DFT results

## Ga₃In₃P₂As₄ (P3m1)
r²SCAN results
lattice parameter a: 4.103 Å
unit-cell parameter c: 20.33 Å

## OsOCl₂ (Immm)
r²SCAN+D3(BJ) results
lattice parameter a: 3.591 Å
cell length b: 3.686 Å
unit-cell parameter c: 11.12 Å
mass density: 6.250 g/cc
average nearest-neighbor distance: 2.117 Å
mean spacing of neighbouring layers: 5.563 Å
experimental value: a = 3.575 Å (on the paper's own axes)

## K2HfZrO6 (Cm)
HSE results
remark: doubtful: two programs disagree under PBEsol
lattice parameter a: 11.11 Å

## SnGeSi (I4̄m2), substitutional C impurity at the Ge site (C(Ge)), 25% C substitution
r²SCAN results
lattice parameter a: 4.028 Å
unit-cell parameter c: 17.08 Å
⟨dNN⟩ (dopant site, 4-fold coordination): 2.142 Å
change in average atomic volume: -9.730 %

## Ga₂Zn₂AuMg₁₁ (P1), closely spaced impurity pair
GGA-PBEsol results
lattice parameter a: 8.184 Å
cell length b: 9.665 Å
unit-cell parameter c: 9.590 Å
d_min(Au–Au): 3.171 Å

## AgBaSeF (P4/nmm), substitutional Sr impurity at the Ba site (Sr(Ba)), site fraction 1/8
r²SCAN results
lattice parameter a: 4.332 Å
unit-cell parameter c: 9.466 Å
⟨dNN⟩ (dopant site, 4-fold coordination): 2.480 Å
change in average atomic volume: -1.194 %

## orthorhombic LaTiO3 (Pnma), Sr substituting for La, 1 in 8
r²SCAN results
lattice parameter a: 5.577 Å
cell length b: 7.882 Å
unit-cell parameter c: 5.563 Å
⟨dNN⟩ (dopant site, 8-fold coordination): 2.671 Å
change in average atomic volume: -0.474 %

## ZnMgSr₂ (P4/mmm)
r²SCAN results
lattice parameter a: 3.938 Å
unit-cell parameter c: 8.496 Å